tiemannite (mercury selenide); MACE-MPA-0 (machine-learned potential); G_Hill 13.29 GPa; Young's modulus E in the Hill approximation 35.90 GPa; second-order elastic constant C11 48.88 GPa; second-order elastic constant C12 35.49 GPa; second-order elastic constant C44 20.99 GPa [measured: shear modulus 14.8 GPa (isotropic average of measured elastic constants), C11 69 GPa (0 K, 10 MHz ultrasonic pulse-echo), C12 43.1 GPa (single crystal, 298 K), C44 22 GPa (cubic)]
Ni3Au3Sn2 (space group Pmm2, orthorhombic); DFT (PBEsol); mean atomic volume 15.6 Å^3/atom
Al2Se3 (aluminum selenide) (space group Cc, monoclinic); DFT (PBEsol); hole conductivity effective mass (directional harmonic mean) 1.040 m_0
NaKNb2O6 (space group R3); HSEsol; calculated lowest direct bandgap 3.500 eV
Mn3S2Se (space group I-4m2, tetragonal), spins alternating (100) planes; DFT (PBE); maximum atom-resolved spin moment 3.952 Bohr magnetons; energy relative to the FM-initialized state -302.8 meV per Mn atom
ordered Sn0.75Si0.25O2 (space group Cmmm, orthorhombic); HSE06 hybrid DFT; calculated lowest direct bandgap 2.839 eV
Ag3Zn3Sn2 (space group Pmm2); DFT (PBE); formation energy from the elements 0.05 eV per atom
NbRe3 (space group P2/m, monoclinic); DFT (PBEsol); crystallographic density D_x 17.78 g/cm³; average nearest-neighbor distance 2.659 Å; lattice parameter a 2.720 Å; b-axis length 4.393 Å; lattice parameter c 5.183 Å; lattice angle β of the conventional cell 100.7 deg
ordered BiSbSe0.5Te2.5 (space group Pm, monoclinic); DFT (PBE); mean atomic volume 34.7 Å^3/atom
alpha-copper indium diselenide, +0.75% uniaxial strain along [110]; DFT (PBE); average strain perpendicular to the loading direction -0.236 %
InBSb2 (space group P-4m2, tetragonal), +2% biaxial strain in the (001) plane, other dimensions held; PET-OMAD-S (machine-learned potential); softest optical mode frequency at q = 0 (negative if unstable) 73.67 cm⁻¹
NbSSe (space group P-3m1, trigonal), P-3m1 order with 15% unlike pairs; PBE+D3(BJ); formation energy from the elements -1.01 eV per atom